First-principles data

compound	symmetry	case	functional	remark	result	observed
φ-AgIn2	-	P = 0.5 GPa	DFT (LDA)	-	density of states within about 0.2 eV of the Fermi level 0.402 states/eV per atom	-
TaTi2N3	R32	-	PET-OMat-S (machine-learned potential)	-	energy of formation -1.42 eV/atom	-
La2Pd2SnAs	P-6m2	P = 2 GPa	rVV10	-	volume 24.4 Å³/atom	-
TeO3	R-3c	-	HSEsol	-	calculated band gap 2.86 eV	band gap 3.1 eV (reanalysis of a published diffuse reflectance spectrum)
CdGa2Te4	P-42m	-	RS-DDH	-	calculated smallest direct gap 1.323 eV	-
Ti2SnS3Se3	P3m1	-	r²SCAN+D3(BJ)	-	density of states within about 0.2 eV of the Fermi level 0.141 states/eV per atom	-
ScInAl2N4	R3m	-	DFT-PBEsol	-	elastic constant C13 94.23 GPa; elastic constant C33 487.3 GPa; elastic constant C44 124.4 GPa; Poisson's ratio (Hill average) 0.241; longitudinal speed of sound in a polycrystal 8.582 km/s; transverse speed of sound in a polycrystal 5.014 km/s	-
InGa4P2Bi3	R3m	-	DFT-HSE06	-	calculated band gap 0.00 eV	-
Ag3SO4F	P-43m	-	SevenNet-0 (machine-learned potential)	-	energy of formation -0.91 eV/atom	-
CsMgSb	P4/nmm	-	mBEEF	-	energy of formation -0.65 eV/atom	-
ZrS3	P21/m	-3% uniaxial strain along [010]	rVV10	without LO-TO splitting	top optical phonon 498 cm-1	unstrained ZrS3 (P21/m): highest zone-centre phonon 529 cm⁻¹ (298 K, Ag mode, Raman)
TaIrSn	F-43m	-	DFT-PBEsol	-	shear modulus (Hill average) 80.36 GPa; Young's modulus (Hill average) 212.6 GPa; elastic constant C11 295.2 GPa; elastic constant C12 151.9 GPa; elastic constant C44 86.71 GPa	-
La2Cr4Si3GeC2	I4mm	-	MACE-MPA-0 (machine-learned potential)	-	volume 14.9 Å³/atom	-
BaGa2Te4	P4/nbm	-	r²SCAN+rVV10	doubtful: it includes the strain energy of another functional's geometry	energy of formation -0.93 eV/atom	-
TlRbBi2S4	C2	on the lattice of CsRbBi2S4	DSH	-	calculated smallest direct gap 2.763 eV	-
ordered Ga0.75Al0.25Sb	Amm2	-	DFT-r2SCAN	-	highest zone-centre vibration of the computed cell 324.3 cm⁻¹	-
PtTeI2	P21/m	-	DFT-HSE06	-	calculated smallest direct gap 1.307 eV	-
Pb2Hg4Se3S3	P1	+2% (001) biaxial strain	DFT-PBEsol	without LO-TO splitting	top optical phonon 268 cm-1	-
TlBiSTe	R3m	keeping the KBiSTe lattice	DFT-PBEsol	without LO-TO splitting	top optical phonon 171 cm-1	-
AcGaF6	R-3m	-	r²SCAN50	-	calculated smallest direct gap 12.75 eV	-
HfTi3CN	Amm2	-	DFT-PBEsol	without LO-TO splitting	top optical phonon 681 cm-1	-
Co2RuSn	Fm-3m	-	r²SCAN+rVV10	-	density of states within about 0.2 eV of the Fermi level 0.578 states/eV per atom; mean Fermi velocity 4.789 10⁵ m/s; spin polarisation near the Fermi level -38.52 %; largest spin moment on one atom 1.744 μB	-
Pd2Ni3Sn2	R-3m	-	DFT-r2SCAN	-	density 10.18 g/cm³; mean distance to the nearest neighbour 2.567 Å; lattice constant a 4.263 Å; lattice constant c 19.48 Å; mean distance from the Pd site to its 11 nearest neighbours 2.793 Å	-
Pt5Ni	Amm2	-	optPBE-vdW	-	density of states within about 0.4 eV of the Fermi level 1.749 states/eV per atom; spin polarisation near the Fermi level -21.90 %; largest spin moment on one atom 0.804 μB	-